PET-MAD-S 1.6 (machine-learned potential) gives WC-type molybdenum phosphide (applied [0001]–[11-20] shear of +1.5%) an energy relative to the unstrained structure of 1.538 meV per atom and a shearing stress of 2.252 GPa. Experiment gives unstrained Fe3Ga (Fm-3m) an ordered moment of 1.7 μB (for Fe). r²SCAN gives L12 Fe3Ga in Pm-3m (+2% biaxial strain in the (001) plane, other dimensions held) a DOS within ~0.2 eV of E_F of 0.463 states/eV per atom, an average v_F of 3.606 10⁵ m/s, a spin polarization around the Fermi energy of -30.16 %, a maximum site-projected spin moment of 2.638 μ_B, an energy relative to the unstrained structure of 10.27 meV per atom and an average in-plane stress (σ_xx + σ_yy)/2 (tensile > 0) of 6.205 GPa. r²SCAN predicts that PtV4 in R-3m (remark: without LO-TO splitting) has a maximum zone-center phonon frequency (no LO-TO splitting) of 316 cm-1. When PbTiO3 (P4mm) is measured, the volume is 12.63 Å³/atom (diffraction). r²SCAN predicts that cubic perovskite lead titanate has a V/N of 12 Å3/atom. r²SCAN predicts that AlGaScN3 in P3m1 (-0.5% uniaxial strain parallel to [1-100]) has a frequency of the lowest Γ-point optical mode (negative values denote imaginary frequencies) of 138.6 cm-1, an average κ_L at room temperature of 11.19 W/m-K, a lattice contribution to the thermal conductivity normal to the c axis at room temperature of 12.37 W/m-K, a phonon thermal conductivity along the c-axis at room temperature of 8.847 W/m-K and a lattice thermal conductivity (κ_xx + κ_yy + κ_zz)/3 at room temperature with one isotope per element of 11.23 W/m-K. HISS+SOC gives CaGeSeO6 in P312 (remark: doubtful) a directional harmonic mean hole mass ⟨1/m_h*⟩⁻¹ of 4.370 m0. N12 predicts that AuAg in Pmma has a DOS within ~0.2 eV of E_F of 0.248 states/eV per atom and an average v_F of 12.24 10⁵ m/s. PET-OMat-S+D3(BJ) (machine-learned potential) gives chalcopyrite magnesium germanium arsenide (at 4.5 gigapascals) a V/N of 23 Å3/atom.